DFT results

HSE06 hybrid DFT run on free-standing monolayer h-BN hosting Al at one B site beside one missing N atom (remark: not checked against measurements) finished: binding energy of the complex (neutral defects, positive means attraction) = 3.15 eV
PBE0-D3(BJ)//ωB97X-D3(BJ) run on gas-phase dissociative ionization e⁻ + SeH(vinyl) → SeH⁺ + C2H3 + 2 e⁻ (remark: not checked against measurements) finished: thermodynamic threshold (T = 0 K) = 12.88 eV
HSE06-D3(BJ)//r2SCAN+rVV10 run on clean Si(100) p(2×2) with asymmetric dimers, etch step (*Si)2(*SiCl)SiCl → (*Si)2SiCl2 + *Si (Cl moving from its neighbour; once the site has reacted with 1 Cl2), cell area 1.18 nm² (remark: r2SCAN+rVV10 missed its lab check on barriers) finished: barrier height = 1.83 eV
ωB97M-V/C-PCM//B3LYP-D4 run on aqueous-phase Ge–H bond breaking induced by OH⁻ in the GeH₂(SiH₃)–H cluster representing SiGe, adduct-free direct pathway, 1 M etchant, 3 added explicit waters (remark: this method missed its lab check; the change with temperature is unreliable; ωB97M-V's barriers for Ge and SiGe are far above those from measured etch rates) finished: log10 of the per-bond transition state theory rate in s⁻¹ at 80 °C in 1 M etchant = -6.5
HSE06 hybrid DFT run on an N dangling bond (backed by two Ga and one Al) near the interface of Si3N4 on the polar faces of Al0.25Ga0.75N, 1.0 Å into the Al0.25Ga0.75N from interface 2, the N face, (000-1), of Al0.25Ga0.75N against Si3N4 (remark: one site in one model; a metastable level; the defect moves or rebonds away from this site; a nearby site is lower; a lower state of another sort isn't counted; this method failed its lab check on Si and SiC) finished: E_t − E_v (+1/0), Al₀.₂₅Ga₀.₇₅N = 2.13 eV, thermodynamic transition level (+1/0), energy below the conduction band edge of Al₀.₂₅Ga₀.₇₅N = 1.60 eV, ε(+1/0) − E_VBM, a-Si₃N₄ = 1.65 eV, CTL (+1/0) depth below the a-Si₃N₄ CBM = 2.80 eV, E_t − E_v (0/-1), Al₀.₂₅Ga₀.₇₅N = 1.07 eV, thermodynamic transition level (0/-1), energy below the conduction band edge of Al₀.₂₅Ga₀.₇₅N = 2.65 eV
r2SCAN+rVV10 run on a single Ru adatom on one layer of pseudomorphic Pd on Cu(100) (remark: the adatom is metastable, as it's lower once it enters or rearranges the surface; the adatom is partly embedded, or the surface buckles under it; probably depends on the cell's size; the added element's arrangement is assumed) finished: energy change on exchange with a top-layer atom = -0.587 eV
HISS run on nitrogen vacancy near the Si₃N₄/Si(001) interface, a-Si₃N₄, 0.3 Å from interface 1, 3-Si-bonded site, E_F at Si VBM, chemical potential from the N₂ molecule (remark: one site in one model; the carrier is trapped on other atoms nearby; the defect moves or rebonds away from this site; not converged with the cell's size; not checked against measurements) finished: formation energy of the 0 charge state = 3.44 eV
GGA-PBEsol run on L12 LaTl₃ (Pm3̄m, no. 221) finished: a-axis length = 4.795 Å [experimental value: a = 4.806 Å (experimental value quoted from Gambino et al. 1968)]
r2SCAN+rVV10 run on rearranged OH-bearing amorphous SiO₂ surface at an adsorbed HCl coverage of 4.1 nm⁻², cell area 1.45 nm² (remark: a rebuilt layer, which a real surface needn't reach; one patch of a glass that a learned potential made) finished: q_Cl from Bader charge analysis, averaged over added Cl with 1 Si in the first coordination shell = -0.78 e, average Cl–Si distance for added Cl with 1 bonded Si neighbours = 2.024 Å
r2SCAN meta-GGA run on 4H-SiC (P63mc), F on C's site next to interstitial F, 4H polytype, charge 0, on the C site with 4 Si at 1.89 Å, atom: F with 2 Si at 1.76 to 1.82 Å and 1 F at 2.04 Å, part of the defect finished: ground-state Bader charge of F = -0.97 e
HISS run on N-doped amorphous In-Zn-O (one N_O, In:Zn = 1:5), in place of an O atom that was bonded to four Zn atoms at 1.94, 1.94, 2.03 and 2.14 Å (remark: a learned potential made the glass; not checked against measurements, and a related check on crystals missed; a single hole may be bound too weakly; one site in one model) finished: effective U parameter (correlation energy) = 0.19 eV
optB88-vdW//rev-vdW-DF2 run on reaction NH₂* + O* → NH* + OH* on the Ir(211) surface (remark: the same calculation in rev-vdW-DF2 missed its lab check; the barrier may be too low, as DFT didn't follow the whole path; a much lower path may exist) finished: E_act vs. separately adsorbed reactants = 1.85 eV
HSE06 hybrid DFT run on an O vacancy near the interface of amorphous HfO2 on amorphous In2O3, 3.0 Å into the amorphous HfO2 from interface 2, at a site bonded to 3 Hf (remark: one site in one model; shallow levels aren't counted; a lower structure may be missing) finished: lowest-formation-energy charge state across the whole amorphous In₂O₃ band gap = 2 e
GGA-PBEsol run on cell of 16 MgO formula units in the NaCl structure with 1 Be substituting for Mg, (111) film at -2% biaxial strain, space group Cm, pseudocubic axes a ≤ b ≤ c, single domain at 0 K and fixed strain (remark: not checked against measurements; r2SCAN+rVV10 misses the rise in permittivity seen in real (Be,Mg)O films) finished: large-signal ε_r (E ⊥ film plane, ±1 MV/cm) = 10.6, out-of-plane induced polarization at 1 MV/cm (stiffer sense) = 0.85 μC/cm², energy-storage density W at 1 MV/cm normal to the film in the stiffer sense = 0.42 J/cm³
harmonic transition-state theory on optB88-vdW//rev-vdW-DF2 run on H transfer from N₂H₄* to hfac* to form Hhfac* and NH₂NH* on the Rh(211) surface, Hhfac: hexafluoroacetylacetone (enol), hfac: hexafluoroacetylacetonate (remark: the same calculation in rev-vdW-DF2 missed its lab check on barriers) finished: log10 of the site-normalized backward rate constant in s⁻¹ at unit coverages, 300 °C = 9.0
r2SCAN meta-GGA run on Al7BN8 (Cm), Mo on B's site, an ordered alloy finished: Bader charge of the Mo atom in charge state +3 = 2.35 e, Bader charge of the Mo atom in charge state +2 = 2.12 e, Bader charge of the Mo atom in charge state +1 = 1.86 e, Bader charge of the Mo atom in charge state -1 = 1.16 e
ωB97X-D3(BJ) run on transition structure for gas-phase silyl-group transfer between RhCl(CO)₂ and SiH₄ to form Rh(SiH₃)(CO)₂ and HCl, singlet PES finished: interatomic distance R(H-Cl) of the incipient bond = 1.45 Å, Mayer bond order of the incipient H···Cl bond = 0.58
PBE0-D3(BJ)/SMD//B3LYP-D4 run on formation of Ge(OH)₂(OOH)(OGeH₃) and GeH₃(OH) from H₂O₂ and Ge(OH)₂(OGeH₃)₂ in aqueous solution, 1 M in pure H2O, no dissociation, no explicit solvent waters (remark: checked against only a few measurements) finished: reaction free energy at 25 °C = 15.7 kJ mol⁻¹
RPBE//rev-vdW-DF2 run on the reaction C2H5* → C2H4* + H* on Ni/Si-terminated NiSi(010) (axes b < a < c) (remark: not checked against measurements) finished: reaction energy with each species adsorbed separately = -0.22 eV
LAK ΔSCF on r2SCAN geometries run on amorphous InGaZnO₄ with a low mass density of 4.75 g cm⁻³, nearest metal to an H on metal at an O vacancy holding one H (charge -1; with two electrons trapped on metals) (remark: not checked against measurements; a learned potential made the glass; without the cell's charged background, about 0.2 eV higher per unit of positive charge; some sites may ionize in a larger cell; most sites are probably less stable than at charge +1) finished: site-averaged Zn 2p CLS (4 Zn sites, site BE minus mean Zn BE in the defect-free film) = -0.19 eV, minimum Zn 2p core-level binding-energy shift over 4 Zn sites (relative to the Zn mean in the defect-free film) = -0.80 eV, maximum ΔE_B(Zn 2p) over 4 Zn-occupied sites, referenced to the mean for Zn in the defect-free film = 0.27 eV
r2SCAN-D4//ωB97X-D3(BJ) run on MgF⁺ + Cl + 2e⁻ channel in electron ionization of gaseous MgFCl (remark: not checked against measurements) finished: thermodynamic threshold (T = 0 K) = 12.57 eV
PBE0-D3(BJ)//ωB97X-D3(BJ) run on gas-phase dissociative ionization e⁻ + Hf(NMe2)(OEt) → Hf(NMe2) + OEt⁺ (rearranged) + 2 e⁻ (remark: not checked against measurements) finished: thermodynamic threshold (T = 0 K) = 11.36 eV
ωB97M-V//PBE0-D3(BJ) run on gas-phase reaction Sn(OEt)2 → Sn(OH)(OEt) + C2H4 (remark: not checked against measurements) finished: enthalpy of activation, ΔH‡, at T = 298 K for one step = 259.2 kJ mol⁻¹, single-step barrier height in Gibbs free energy at 298 K and 1 bar = 258 kJ mol⁻¹, single-step barrier height in Gibbs free energy at 500 K and 1 bar = 258 kJ mol⁻¹, single-step barrier height in Gibbs free energy at 700 K and 1 bar = 256 kJ mol⁻¹
DFT-LDA run on Sc-doped m-Hf₀.₅Zr₀.₅O₂ (P21/c), 18.8 cat% Sc, with 4.69% compensating O vacancies, relaxed lattice parameters and positions (zero stress), one Hf₁₃Zr₁₃Sc₆O₆₁ SQS, no configurational averaging (remark: not checked against measurements) finished: shortest pseudocubic lattice parameter = 5.086 Å, median of the three pseudocubic lattice parameters = 5.104 Å, longest pseudocubic lattice constant = 5.230 Å